Computed values

When the YZrAs (100) surface [P4/nmm, no. 129] (4.1 Å film) is calculated with vdW-DF-cx, the workfunction is 3.42 eV.

We ran DFT-PBEsol on a thin (110)-oriented layer of Pt3Pd2 (about 8 Å thick ({100} on the underlying cubic axes), with Au for the outermost Pd) and found that its mean nearest-neighbour distance is 2.717 Å, its vertical height h between the lowest and highest atoms is 6.173 Å and its nearest-neighbour separation between a substitutional atom and the host film is 2.775 Å.

We ran DFT-r2SCAN on FePt9Ga2 [P4/mmm] (remark: not the ground state) and found that its electronic density of states near the Fermi level (within about 0.4 eV) is 0.596 states/eV per atom, its degree of spin polarisation around EF is 5.35 % and its maximum local spin moment is 3.648 μB.

We ran DFT-r2SCAN on SrPb2Zr3F18 [Immm] (remark: doubtful) and found that its me* is 2.14 m₀.

When a Si_{Ge}^{0} center (site 3 of 7) in ordered Ge1.75Si0.25C [P3m1, no. 156] (36-atom cell, from the pure elements) is calculated with DFT-r2SCAN, the defect formation enthalpy ΔHf is -0.64 eV.

We ran DFT-PBEsol on a V_{In}^{0} center in Au3In [Pm-3m, no. 221] (32-atom cell, Au-rich) (remark: doubtful) and found that its defect formation enthalpy ΔHf is 0.24 eV.

When the Y4Zn3Al (10-10) surface [R-3m, no. 166] (7.2 Å film) is calculated with HSEsol, the electronic density of states near the Fermi level (within about 0.2 eV) is 0.740 states/eV per atom.

When a Sn_{i}^{0} center in InSnSe3 [P-1, no. 2] (30-atom cell) is calculated with N12 (remark: doubtful: the average over energy may be far from the value at the Fermi level itself, and can even change the other way), the electronic density of states near the Fermi level (within about 0.4 eV) is 0.204 states/eV per atom.

When the CuInGa3 (010) surface [P21/m, no. 11] (7.8 Å film) is calculated with DFT-r2SCAN, the surface energy per unit area is 0.69 J m-2.

When a Hf_{Zr} center (site 3 of 3) in Zr5Ru [P4/mmm, no. 123] (1 in 20) is calculated with DFT-HSE06, the ΔE_sub is 0.06 eV.

When a neutral N-on-P antisite (site 1 of 2) in Al6N3P2As [Pm] (24-atom cell, from the pure elements) is calculated with r2SCAN+rVV10, the defect formation enthalpy ΔHf is -0.86 eV.

We ran DFT-HSE06 on Ir4InSe8 [F-43m] and found that its electronic density of states near the Fermi level (within about 0.4 eV) is 0.482 states/eV per atom.

We ran DFT-r2SCAN on Tl substituting for In in Sc3InC [R-3m] (1 in 7) (remark: doubtful: the average over energy may be far from the value at the Fermi level itself, and can even change the other way) and found that its electronic density of states near the Fermi level (within about 0.4 eV) is 0.204 states/eV per atom.

When CrSbSe [P213, no. 198] is calculated with DFT-r2SCAN, the formation enthalpy is -0.41 eV atom⁻¹.

When the (100) surface of Ir3Co [I4/mmm] (3.7 Å film) is calculated with DFT-PBEsol, the electronic density of states near the Fermi level (within about 0.2 eV) is 1.752 states/eV per atom, the degree of spin polarisation around EF is -16.60 % and the maximum local spin moment is 1.498 μB.

We ran DFT (LDA) on the Ru3RhAl4 (100) surface [I4/mmm, no. 139] (10.5 Å film) (remark: doubtful: it includes the strain energy of another functional's geometry) and found that its surface energy per unit area is 2.79 J m-2.

We ran DFT-HSE06 on CuGe2As3 [Cc] and found that its calculated Eg is 0.16 eV.

When KTlAu2Te2 [P-3m1, no. 164] is calculated with DFT-HSE06 (remark: doubtful: it includes the strain energy of another functional's geometry), the formation enthalpy is -0.50 eV atom⁻¹.

When double perovskite La2FeCoO6 [R-3, no. 148] is calculated with DFT-HSE06, the calculated maximum bandgap in the neighbourhood of the Fermi energy is 3.042 eV, the calculated HOMO-LUMO gap is 3.042 eV and the maximum local spin moment is 4.094 μB.

When In4N2PAs [P1, no. 1] is calculated with DFT-r2SCAN, the electronic density of states near the Fermi level (within about 0.4 eV) is 0.118 states/eV per atom.

When a sheet of SnTeS4 [Pmn21] (3 layers) is calculated with HSE06+D3(BJ), the calculated minimum direct band gap is 1.578 eV and the directionally averaged hole effective mass (harmonic mean) is 0.521 m₀.

We ran PET-MAD-S 1.6 (machine-learned potential) on Mg2CdSc6In3 [C2/m, no. 12] (remark: doubtful: the cell and its end members may not have kept one structure) and found that its mixing enthalpy with respect to P4/mmm MgSc2In and P4/mmm CdSc2In is 5.399 meV atom⁻¹.

When Ba5SrS6 [C2/m] is calculated with DFT-HSE06, the directionally averaged hole effective mass (harmonic mean) is 0.577 m₀.

When Zr substituting for Ca in CaRhGe3 [I4mm] (1 in 5) is calculated with optB88-vdW (remark: doubtful: it includes the strain energy of another functional's geometry), the ΔE_sub is 1.36 eV.

We ran r2SCAN+rVV10 on a V_{S}^{0} center (next to 1 Nb and 2 Ta) in Ta2NbMoS8 [Pmm2, no. 25] (24-atom cell, from the pure elements) and found that its defect formation enthalpy ΔHf is 2.74 eV.

When an isolated sheet of antimonselite (Sb2Se3) (2 layers) is calculated with DFT (LDA), the calculated Eg is 0.63 eV. When bulk Sb2Se3 (Pnma) is measured, the band gap is 1.18 eV (298 K).

When the Co4PtNi8 (100) surface [C2/m, no. 12] (11.7 Å film) is calculated with DFT-PBEsol, the magnetic moment is 0.99 μB per atom.

We ran BEEF-vdW on the TaMnPt2 (100) surface [I4/mmm, no. 139] (5.8 Å film) and found that its electronic density of states near the Fermi level (within about 0.2 eV) is 0.846 states/eV per atom, its degree of spin polarisation around EF is -7.67 % and its maximum local spin moment is 3.982 μB.

When an Ag_{Pd} center (12-fold site) in SrPd6Si4 [P-6m2, no. 187] (1 in 18) is calculated with DFT-HSE06, the electronic density of states near the Fermi level (within about 0.4 eV) is 0.314 states/eV per atom.

We ran DFT-PBEsol on Nb3V2Ru3 [Amm2, no. 38] and found that its formation enthalpy is -0.23 eV atom⁻¹.

We ran DFT-HSE06 on a V_{Sr}^{0} center (22-fold site) in Sr2ScO3F [P4/nmm, no. 129] (28-atom cell) and found that its calculated maximum bandgap in the neighbourhood of the Fermi energy is 3.658 eV, its calculated HOMO-LUMO gap is 1.332 eV, its net spin magnetization integrated over the cell is 2 μB and its maximum local spin moment is 0.827 μB. As measured, undoped Sr2ScO3F (K2MgF4-type layered perovskite, I4/mmm) has a band gap of 5.38 eV (powder, diffuse reflectance spectroscopy).

We ran DFT-PBEsol on a Si_{Tc}^{0} center in B20 TcSi (32-atom cell, Tc-rich) and found that its defect formation enthalpy ΔHf is 2.66 eV.